{"formula": "stannite CZGSe", "case": "under uniaxial strain of -2.4% in the [100] direction", "xc": "PBEsol0", "calculated band gap [eV]": 1.5, "experiment": "unstrained Cu2ZnGeSe4 (I-4): band gap 1.38 eV (powder, diffuse reflectance)"}